AlInP$_2$ (space group P$\bar{4}$m2), (001) plane strained biaxially by +1%
functional: HSE
calculated band-gap energy: 2.37 eV
experiment: Al0.5In0.5P (alloy, F-43m): smallest direct gap 2.61 eV (film, 6e+17 carriers per cm³, p-type cladding layer in laser structure, photoreflectance)

Zr$_3$HfSeTe$_7$ (space group Pm)
functional: HSE06+D3(BJ)
calculated band-gap energy: 0.00 eV

IrBaSiO$_6$ (space group P312)
functional: HSE03
remark: doubtful
calculated band-gap energy: 0.71 eV

MnN (space group P-62m)
functional: HSE
calculated band-gap energy: 0.00 eV

Ag$_2$O (space group Imma)
functional: HSE
calculated band-gap energy: 0.88 eV
experiment: Ag2O (Pn-3m): band gap 1.46 eV (p-type)

MgCaSrN$_6$C$_6$O$_6$ (space group R3)
functional: GGA-PBEsol
calculated band-gap energy: 4.22 eV

TaKP$_2$ (space group I$\bar{4}$2d)
functional: HSE
calculated band-gap energy: 1.18 eV

Ga$_5$InAs$_6$ (space group P3m1)
functional: HSE
calculated band-gap energy: 0.85 eV

BiGaTeSe (space group Cm)
functional: HSE
calculated band-gap energy: 0.49 eV

zinc-blende GaSb (space group F-43m)
functional: N12-SX
calculated band-gap energy: 0.80 eV
experiment: band gap 0.81 eV (zincblende, 4 K)

MgCs$_2$C$_2$O$_6$ (space group R$\bar{3}$m)
functional: AM05
calculated band-gap energy: 3.34 eV

AuRb$_2$Br (space group P4/mmm)
functional: BEEF-vdW
calculated band-gap energy: 1.72 eV